Computed values

Mg3Cd2ZnSe6 (P3m1, trigonal) by PET-OMat-S+D3(BJ) (machine-learned potential) (remark: without LO-TO splitting) -> highest zone-center phonon 318 cm⁻¹
Sr2Au4ZnAgAl4 (C2/m), at 0.5 GPa by PET-MAD-S 1.6 (machine-learned potential) -> lowest optical phonon at the zone centre (negative if imaginary) 38.68 cm⁻¹
Ta4W3Al (Pmmm) by EAM (force field) (remark: without LO-TO splitting) -> highest zone-center phonon 282 cm⁻¹
MoCuNi2 (I4/mmm, tetragonal), lattice fixed to that of MoPtNi2 by DFT (r2SCAN) -> resistivity times mean free path, ρλ (mean over directions) 16.15 10⁻¹⁶ Ω m², resistivity times mean free path, ρλ (in the basal plane) 14.94 10⁻¹⁶ Ω m², resistivity times mean free path, ρλ (along c) 19.30 10⁻¹⁶ Ω m²
indium monosulfide (R3m, rhombohedral) by PBEsol on HSE06 bands with spin–orbit coupling -> hole mobility at 300 K (in the basal plane) 24.40 cm²/(V s), hole mobility at 300 K (along c) 183.6 cm²/(V s), hole mobility at 300 K (in the strained plane, on average) 24.40 cm²/(V s), hole mobility at 300 K (normal to the strained plane) 183.6 cm²/(V s)
AgTlGeF6 (P312), -4.5% biaxial strain in the (0001) plane by DFT (PBEsol) -> volume 18 Å³ per atom
L10 CoPt (P4/mmm), +2.4% uniaxial strain along [110] by DFT (r2SCAN) -> lattice constant a 2.681 Å, lattice constant c 3.733 Å, density 15.73 g/cm³, mean distance to the nearest neighbour 2.631 Å, shortest distance from Co to its first shell of neighbours 2.631 Å, longest distance from Co to its first shell of neighbours 2.689 Å; vs lab value: unstrained CoPt (P4/mmm): a = 2.691, c = 3.684 Å (diffraction); unstrained CoPt (phase not stated): density 15.7 g/cm³ (X-ray density)
ordered CdS0.2Te0.8 (R3m, rhombohedral) by hybrid DFT (HSE06) (remark: without LO-TO splitting) -> highest zone-center phonon 268 cm⁻¹
PbSnSSe (C2/m, monoclinic) by hybrid DFT (HSE06) -> theoretical smallest direct gap 0.253 eV
Cd2Al (Cmmm, orthorhombic), lattice fixed to that of Zn2Al by DFT (PBEsol) -> lowest optical phonon at the zone centre (negative if imaginary) 107.8 cm⁻¹
ordered In0.75Ga0.25Se0.5S0.5 (R3m, rhombohedral) by HSE06+D3(BJ) -> theoretical band gap 1.5 eV
NbW5Ta2 (I4/mmm, tetragonal) by PET-OMAD-S (machine-learned potential) -> lowest optical phonon at the zone centre (negative if imaginary) 130.9 cm⁻¹
Rb2LuInI6 (Fm-3m, cubic) by DFT (r2SCAN) -> electron effective mass 0.36 electron masses
Nb2Ni (I4/mcm, tetragonal) by DFT (PBEsol) -> lowest optical phonon at the zone centre (negative if imaginary) 93.21 cm⁻¹
Zn6Te5S (Cm, monoclinic) by r²SCAN+D3(BJ) -> shortest distance from Te to its first shell of neighbours 2.604 Å, longest distance from Te to its first shell of neighbours 2.829 Å
FeSi (Pm-3m), at 12 GPa by DFT (PBEsol) -> elastic constant C44 140.6 GPa, Poisson's ratio (Hill average) 0.292, longitudinal speed of sound in a polycrystal 8.523 km/s, transverse speed of sound in a polycrystal 4.622 km/s, elastic Debye temperature 717.8 K; vs lab value: FeSi (P213) at ambient pressure: Debye temperature 690 K (from elastic constants, ultrasonic elastic constants)
Hf4N2AsSb (P-6m2) by DFT (r2SCAN) -> density 12.16 g/cm³, mean distance to the nearest neighbour 2.423 Å, lattice constant a 3.428 Å, lattice constant c 12.60 Å, mean distance from the Hf site to its 3 nearest neighbours 2.295 Å
wurtzite gallium phosphide (P63mc, hexagonal), under biaxial strain of +3% in the (11-20) plane, other dimensions fixed by GFN1-xTB (tight binding) -> energy relative to the unstrained cell 19.68 meV/atom, mean in-plane stress, positive in tension 4.351 GPa
ZrMnCoGe (F-43m, cubic), -1.5% biaxial strain parallel to (001) by B3LYP+SOC -> volume 14 Å³ per atom
Ga4SnSb2Se (I-42m) by DFT (PBEsol) -> volume 28 Å³ per atom
ordered In0.5Al0.5P0.25Sb0.25As0.5 (Pm, monoclinic) by hybrid DFT (HSE06) -> theoretical band gap 1.3 eV
VFePt2 (P4/mmm) by DFT (PBEsol) (remark: doubtful; without LO-TO splitting) -> highest zone-center phonon 235 cm⁻¹
Hf2CoN (Cmcm) by PET-OMat-S (machine-learned potential) -> volume 14 Å³ per atom
Mn2FeCoNi8 (Fmmm) by DFT (r2SCAN) (remark: not the ground state) -> mean distance from Fe to its 12 nearest neighbours 2.492 Å
Zr2Zn3Ga (Pmm2, orthorhombic) by hybrid DFT (HSE06) -> volume 17 Å³ per atom
CaCu2SiS2Se2 (Fmm2, orthorhombic) by PET-OMAD-S (machine-learned potential) -> shear modulus (Hill average) 19.74 GPa, Young's modulus (Hill average) 53.54 GPa, Poisson's ratio (Hill average) 0.356, longitudinal speed of sound in a polycrystal 4.572 km/s, transverse speed of sound in a polycrystal 2.161 km/s, elastic Debye temperature 264.6 K
Föppl-structure lithium peroxide, -0.8% biaxial strain parallel to (10-10) by LAK -> theoretical band gap 3.1 eV; vs lab value: unstrained LiO (P63/mmc): optical gap 3.0 eV (powder, 295 K, UV/Vis diffuse reflectance)
L12 ZrPt3 (Pm-3m, cubic), -1.5% biaxial strain parallel to (001) by DFT (r2SCAN) -> volume 16 Å³ per atom; vs lab value: unstrained ZrPt3 (Pm-3m): volume 15.88 Å³/atom (diffraction)
Cd4MgSeTe4 (R3m) by PET-OMat-S (machine-learned potential) -> lowest optical phonon at the zone centre (negative if imaginary) 19.93 cm⁻¹
BaMgAgGe2 (I-4m2) by BEEF-vdW -> density of states within about 0.2 eV of the Fermi level 0.280 states/eV per atom
LaZn3 (Pmmn) by hybrid DFT (HSE06) -> lowest optical phonon at the zone centre (negative if imaginary) 73.44 cm⁻¹
TiRuTe (F-43m, cubic), lattice fixed to that of TiFeTe by QSGW -> theoretical band gap 1.5 eV